First-principles data

With hybrid DFT (HSE06), we obtain for LaAg2Al3 (space group P6/mmm) a calculated E_gap of 0.00 eV. With DFT-PBEsol, we obtain for tetragonal barium titanium copper nitride Ba2TiCuN (space group P4/mmm) an atomic volume of 25.2 Å³ per atom. With SevenNet-0 (machine-learned potential), we obtain for NaMoAl2F6 (space group Fm-3m) (on the lattice of NaMoTl2F6) (remark: without LO-TO splitting) an ω_max(Γ) of 486 cm^-1. With PET-MAD-S 1.6 (machine-learned potential), we obtain for monoclinic Zn3MgS2Se2 (space group Pm) an E_f of -1.10 eV atom⁻¹. Calculations on cubic intermetallic CaCu2In (space group Fm-3m) with PET-OMAD-S (machine-learned potential) yield a G_VRH of 24.05 GPa, an E_VRH of 64.65 GPa, a single-crystal elastic constant C11 of 96.92 GPa, a single-crystal elastic constant C12 of 55.31 GPa, a single-crystal elastic constant C44 of 26.49 GPa and a Hill-averaged Poisson ratio of 0.344. Calculations on tetragonal intermetallic Zn2Cu (space group P4/nmm) (-1.2% biaxial strain in the (001) plane) with DFT-PBEsol yield an atomic volume of 13.0 Å³ per atom. Measurements on FeGe (P213) find a volume of 12.89 Å³/atom (diffraction). With r²SCAN+rVV10, we obtain for hexagonal iron germanide an atomic volume of 14.7 Å³ per atom. With PET-MAD-S 1.6 (machine-learned potential), we obtain for hexagonal intermetallic RhSn (space group P6_3/mmc) (remark: without LO-TO splitting) an ω_max(Γ) of 204 cm^-1. With HSE03, we obtain for tetragonal titanium hafnium antimonide TiHfSb (space group I4/mmm) a calculated E_gap of 0.00 eV. With DFT-PBEsol, we obtain for cubic barium disilicide (-1% biaxial strain in the (111) plane) a lowest optical phonon frequency at Γ (imaginary shown as negative) of 54.99 cm^-1. With WC, we obtain for trigonal potassium tantalum bismuth oxide K3Ta2BiO9 (space group P-3m1) a single-crystal elastic constant C33 of 277.0 GPa, a single-crystal elastic constant C44 of 136.1 GPa, a Hill-averaged Poisson ratio of 0.225, a polycrystalline longitudinal sound velocity of 6.716 km/s, a transverse acoustic velocity v_T in polycrystalline form of 4.001 km/s and a Θ_D (elastic) of 555.4 K. With hybrid DFT (HSE06), we obtain for orthorhombic ordered Zn0.25Cd0.75Te (space group Pmm2) a calculated E_gap of 1.64 eV.